DFT results

compound	space group	case	lab value	functional	remark	ΔHf [eV/atom]
Sc4PAsSb2	Imma	-	-	PET-OMat-S (machine-learned potential)	-	-1.14
Ni2PtCo	P4/mmm	-	-	HSE	doubtful: the cell isn't fully relaxed	-0.35
Rb2Al2Se3S	P1	-	-	r²SCAN	-	-1.40
VCo4Ni	C2/m	-	-	GGA-PBEsol	doubtful	-0.08
ZnInScSe3	Cmcm	-	-	GGA-PBEsol	-	-0.98
Co2Pt4Ni3	C2/m	-	-	BEEF-vdW	doubtful: it includes the strain energy of another functional's geometry	-0.04
MoCr5Ge2	P-4m2	-	-	SevenNet-l3i5 (machine-learned potential)	-	-0.16
HgAgLiSiSe4	Pc	-	-	r²SCAN	doubtful: it includes the strain energy of another functional's geometry	-0.58
Ba2SiO4	P21/m	-	Ba2SiO4 (Pnma): formation enthalpy = -2287.8 kJ/mol (298 K)	GGA-PBEsol	-	-3.04
Al2BaS4	P4/nbm	-	-	GGA-PBEsol	-	-1.51
ThCs2Cl6	Fm-3m	-	ThCs2Cl6 (P-3m1): formation enthalpy = -2128 kJ/mol, or -2.451 eV/atom (298 K, solution calorimetry in hydrochloric acid)	r²SCAN+rVV10	-	-2.54
TiZrS2Se2	P2/m	ultrathin sheet, 1 ML	-	mBEEF	doubtful: it includes the strain energy of another functional's geometry	-1.40
PdRb2I6	I4/m	-	-	SevenNet-0 (machine-learned potential)	doubtful	-0.92
Ni2PtCo3Fe2	Cmmm	-	-	PET-OMat-S (machine-learned potential)	-	-0.08
AlZnTi2	P4/mmm	-	-	GGA-PBEsol	-	-0.32
Au4Cd4Ti3Zr5	Pm	-	-	GGA-PBEsol	-	-0.29
GaAl3P2Sb2	Pm	-	-	GGA-PBEsol	-	-0.24
LiCN	Pnma	-	formation enthalpy = -121 kJ/mol	r²SCAN	-	-0.37
ZnAgCr4Te5Se3	Cm	-	-	r²SCAN	-	-0.54
Sc6GeS5	C2/m	-	-	optB86b-vdW	doubtful: it includes the strain energy of another functional's geometry	-1.90
Ni3MgLi2H9	P-3m1	-	-	WC	doubtful: it includes the strain energy of another functional's geometry	-0.31
BiCuCa	P-62m	-	-	HSE	doubtful: it includes the strain energy of another functional's geometry	-0.56
Zn2AgCu3Si2S8	P1	-	-	HSE	-	-0.66
Al2In2CaSrTeSe7	P1	-	-	PET-MAD-S 1.6+D3(BJ) (machine-learned potential)	-	-1.26
Sn8Pt3Ni5	C2/m	-	-	r²SCAN	-	-0.37
LiLuS2	I41/amd	-	-	WC	doubtful: it includes the strain energy of another functional's geometry	-1.88
AuRu3Ir4Ca4	P2/m	-	-	DFT-LDA	doubtful: it includes the strain energy of another functional's geometry	-0.27
NbZr3Hf2N6	P4mm	-	-	DFT-LDA	doubtful: it includes the strain energy of another functional's geometry	-2.03
Sn5Ge5Si6	Cm	-	-	PET-OMat-S (machine-learned potential)	-	0.14
IrMg3Ca2	P63/mmc	-	-	vdW-DF-cx	doubtful: it includes the strain energy of another functional's geometry	-0.21
Rb3O4F	I4/mmm	-	-	HSE	doubtful: it includes the strain energy of another functional's geometry	-1.01
CoNiPtSi3	Pm	-	-	rSCAN	doubtful: it includes the strain energy of another functional's geometry	-0.44